tetragonal MnFe2Al [I4/mmm]; WC; max. atomic spin moment m_s: 2.122 Bohr magnetons
orthorhombic AgCuSn8 [C222]; MACE-MPA-0 (machine-learned potential); E_form: 0.03 eV per atom
c-hafnia; PBE; E − E(Pca21): 55.66 meV/atom
monoclinic CoCu [C2/m], +0.8% axial strain in the [100] direction; PBE; magnetic moment per atom: 0.80 μB/atom
WMo2Si6 [C222], -2.4% uniaxial strain along [001]; PET-OMAD-S+D3(BJ) (machine-learned potential); mean atomic volume: 12.7 A^3/atom
Cu3Co [Cmmm]; LDA; mean atomic volume: 10.7 A^3/atom
BeCo [Pm-3m]; PBEsol; mean atomic volume: 8.4 A^3/atom [measured: volume = 8.85 Å³/atom (diffraction)]
SC16 aluminum arsenide; r²SCAN; calculated lowest direct band-gap energy E_dir: 0.792 eV [measured: AlAs (cubic, F-43m): smallest direct gap = 2.95 eV]
monoclinic B6N5As [Cm]; rev-vdW-DF2; ρ_calc: 2.531 g/cc; average nearest-neighbour interatomic distance: 1.500 Å; lattice constant a: 13.15 Å; lattice constant b: 2.555 Å; lattice parameter c: 8.854 Å; interaxial angle β in the conventional cell: 112.3 °
rhombohedral Sb [R-3m], +1.2% biaxial strain in the (0001) plane; PBEsol; mean atomic volume: 30.1 A^3/atom [measured: unstrained Sb (R-3m): volume = 30.20 Å³/atom (diffraction)]
MnCoB2 [I-4m2]; PBE; density of electronic states g(E) within roughly 0.2 eV on either side of the Fermi level: 0.605 states/eV per atom; spin polarisation near the Fermi level: 31.36 %; max. atomic spin moment m_s: 1.573 Bohr magnetons
tetragonal ordered Mg0.5Cd0.25Zn0.25O [P4/mmm]; PBE; lattice constant a: 4.455 Å; lattice parameter c: 4.455 Å; ρ_calc: 5.453 g/cc; average nearest-neighbour interatomic distance: 2.228 Å; shortest bond length from O to its first coordination sphere: 2.228 Å; distance from O to its farthest first-shell neighbor: 2.228 Å